We ran r2SCAN on SrOs2As2 (I4/mmm) and found that its bulk modulus B is 90 GPa. When K3Ta3Si2O13 (P-62m) is calculated with r²SCAN+rVV10, the shear modulus is 82 GPa and the E-modulus is 199 GPa. We ran r2SCAN on Sr₃Fe₂AlO₈ (Pmmm, No. 47) and found that its magnetic moment per atom is 0.0 μ_B/atom. In experiments on CuS (P63/mmc), the volume is 17.01 Å³/atom (diffraction). When copper(II) sulphide (I4/mmm, No. 139) is calculated with PBE, the V/N is 18 Å^3/atom. When LaYPdTe₂S (Cmcm, No. 63) is calculated with HSE06, the calculated E_g^dir is 1.13 eV. We ran HSE06 on Na₂FeIO₆ (P2₁/c, No. 14) and found that its magnetic moment per atom is 0.0 μ_B/atom. When Ca₂CoTaO₆ (P2₁/m, No. 11) is calculated with r²SCAN+U, the magnetic moment per atom is 0.0 μ_B/atom. When SrBeGe₂S₆ (I4/mcm, No. 140) is calculated with r2SCAN, the magnetic moment per atom is 0.0 μ_B/atom. We ran r²SCAN+rVV10 on BeAuF5 (C2/c) (remark: the magnetic order is undecided) and found that its largest atomic magnetic moment is 0.60 μ_B, its spontaneous magnetization is 0.00 T, its absolute value of the spin polarization at E_F is 0.0 % and its lowest energy among non-FM spin configurations, referenced to FM is 0.0 meV per magnetic atom. When MnTiI₅ (Ama2, No. 40) is calculated with r²SCAN+U, the magnetic moment per atom is 0.0 μ_B/atom. We ran r2SCAN on In₂WO₆ (P4₂/mnm, No. 136) and found that its calculated E_g is 2.0 eV. We ran r2SCAN on ordered Hf₀.₅Zr₀.₅S (P6̄m2, No. 187) (non-spin-polarized) and found that its crystal density is 7.91 g/cm3, its E_coh per atom is 6.27 eV atom⁻¹ and its electronic DOS g(E_F) is 0.06 per eV per atom. We ran PBE on L12 Zr₃In and found that its crystal density is 7.22 g/cm3, its energy above the convex hull of competing phases is -60 meV/atom, its E_coh per atom is 5.48 eV atom⁻¹ and its electronic DOS g(E_F) is 0.72 per eV per atom. When Na₃LuSb₂ (I4̄2d, No. 122) is calculated with r2SCAN, the magnetic moment per atom is 0.0 μ_B/atom. Experiment gives FeO (Fm-3m) a formation enthalpy of -271.9 kJ/mol (298 K). When iron monoxide (P4₂/mmc, No. 131) is calculated with r²SCAN+U, the E_form is -1.4 eV atom⁻¹. We ran r²SCAN+rVV10 on RbAuTe (Cmcm) and found that its first-step O₂ uptake by mass is 3.9 %. When LiCoNiSi (F4̄3m, No. 216) is calculated with r2SCAN, the shear modulus is 106 GPa and the E-modulus is 259 GPa. When AlIrS3 (Pna21) is calculated with r²SCAN+rVV10, the magnetic moment per atom is 0.0 μ_B/atom. When TlCuF₆ (R3̄, No. 148) is calculated with r2SCAN, the largest atomic magnetic moment is 1.21 μ_B, the spontaneous magnetization is 0.00 T and the lowest energy among non-FM spin configurations, referenced to FM is -5.8 meV per magnetic atom. When SnP2S6 (R3) is calculated with PBE, the magnetic moment per atom is 0.0 μ_B/atom. When TlLaMg₂O₅ (Cmcm, No. 63) is calculated with r2SCAN, the crystal density is 6.94 g/cm3 and the E_coh per atom is 5.09 eV atom⁻¹. We ran r2SCAN on cadmium hexacyanoosmate(II) (R3̄, No. 148) and found that its crystal density is 3.39 g/cm3, its energy above the convex hull of competing phases is 209 meV/atom and its E_coh per atom is 5.45 eV atom⁻¹. We ran r2SCAN on Sr₂NiIrO₆ (I4/m, No. 87) and found that its calculated E_g^dir is 0.87 eV. When B2 cobalt monoaluminide is calculated with linear response in LDA, the maximum Stoner product Iχ_0 is 0.68.